rMGGAC predicts that RuAl$_2$ [Fddd, no. 70] ((100) biaxial strain, ε = +1%) has a theoretical minimum direct band gap of 1.349 eV.
SOGGA gives BaSrF$_2$ [R$\bar{3}$m, no. 166] a wavenumber of the lowest-lying optical phonon at the Brillouin zone centre (negative if imaginary) of 72.21 cm^-1.
HSE predicts that Mg2GeSi [Amm2] (remark: doubtful) has a ⟨v$_F$⟩ of 8.326 10⁵ m/s.
DFT-LDA predicts that Ta$_3$Ti$_3$N$_4$ [P4mm, no. 99] has a DOS near E$_F$ (about ±0.2 eV) of 0.493 states/eV per atom.
r²SCAN predicts that ScAlN$_2$ [R3m, no. 160] (at 3 gigapascals) has a wavenumber of the lowest-lying optical phonon at the Brillouin zone centre (negative if imaginary) of 167.0 cm^-1, an orientation-averaged phonon thermal conductivity at room temperature of 85.95 W/mK, an in-plane (⊥ c) lattice thermal conductivity at room temperature of 101.2 W/mK, a lattice thermal conductivity parallel to c (300 K) of 55.39 W/mK and an isotropic average of the lattice thermal conductivity tensor at room temperature in the absence of isotopic disorder of 86.02 W/mK.
B1WC gives InAl2P2As [I-4m2] (on the lattice of GaAl2P2As) a theoretical minimum direct band gap of 2.503 eV.
r²SCAN gives Zn$_3$InAl [P6$_3$mc, no. 186] an atomic volume of 17.2 Å³ per atom.
MACE-MPA-0 (machine-learned potential) predicts that Hf3MoAl2 [P-3m1] (remark: without LO-TO splitting) has a highest Γ-point phonon frequency of 286 cm^-1.
r²SCAN predicts that ScZrRuCu [F$\bar{4}$3m, no. 216] has an atomic volume of 17.0 Å³ per atom.
GGA-PBEsol gives Ni$_2$AuGa [P4/mmm, no. 123] a product of resistivity and electron mean free path along the c direction of 24.38 10⁻¹⁶ Ω m², a ν$_H$ of 0.325, a polycrystalline longitudinal sound velocity of 4.838 km s⁻¹, a transverse elastic wave velocity in the polycrystal of 2.466 km s⁻¹ and an elastic-constant Debye temperature T$_D$ of 351.9 K.
HSE predicts that K$_2$Pt$_3$Te$_4$ [Fmmm, no. 69] has a theoretical minimum direct band gap of 1.607 eV.
HSE gives Cu$_3$S$_2$ [R32, no. 155] (cell parameters taken from Pd$_3$S$_2$) (remark: without LO-TO splitting) a highest Γ-point phonon frequency of 248 cm^-1.
r²SCAN predicts that In4AsPBi2 [I-4] (-0.75% biaxial strain in the (001) plane) has a cell parameter a of 6.344 angstrom, a c lattice constant of 12.74 angstrom, a ρ of 6.367 g/cc, a mean nearest-neighbor separation of 2.671 angstrom, a minimum distance from P to its nearest neighbors of 2.583 angstrom and a longest center-to-vertex distance in the P coordination polyhedron of 2.583 angstrom.
HSE gives Y$_3$AgZn$_2$ [P$\bar{3}$m1, no. 164] an atomic volume of 23.6 Å³ per atom.
r²SCAN gives HfS [I41md] (on the lattice of TiS) (remark: without LO-TO splitting) a highest Γ-point phonon frequency of 431 cm^-1.
GGA-PBEsol predicts that Hf$_3$TiN$_4$ [Cmmm, no. 65] has a DOS near E$_F$ (about ±0.2 eV) of 0.365 states/eV per atom.
ωB97X gives Si$_2$GeSn [Fmm2, no. 42] (at 3 gigapascals) a theoretical minimum direct band gap of 4.923 eV.
r²SCAN predicts that EuMn2Sb2 [P-3m1] (remark: not the ground state; doubtful) has an E$_f$ of -0.61 eV per atom.
r²SCAN+rVV10 gives Pb$_5$S$_2$Se$_2$Te [R3m, no. 160] (under uniaxial strain of +1% in the [0001] direction) an atomic volume of 28.9 Å³ per atom.
r²SCAN predicts that 9R perovskite BaSiO$_3$ (under uniaxial strain of -3% in the [1$\bar{1}$00] direction) has a static dielectric constant ε$_0$ of 23.7. Experimentally, unstrained BaSiO3 (P212121) has a static permittivity of 11.1 (polycrystal, 92.4% dense, Hakki-Coleman resonator).
r²SCAN predicts that RbKLi$_2$Se$_2$ [P4mm, no. 99] has an E$_f$ of -1.40 eV per atom.
r²SCAN+D4 predicts that Ag$_3$Sb [Pmmn, no. 59] has an E$_f$ of 0.03 eV per atom. Experimentally, it has a formation enthalpy of 1.13 kJ/mol (powder, EMF of galvanic cells).
LAK gives Ru$_2$TiCN$_2$ [I4/mmm, no. 139] (remark: doubtful: it includes the strain energy of another functional's geometry) an E$_f$ of 0.04 eV per atom.
HSE predicts that RbBiCl3F [Cm] has an electron effective mass m* of 0.52 m0.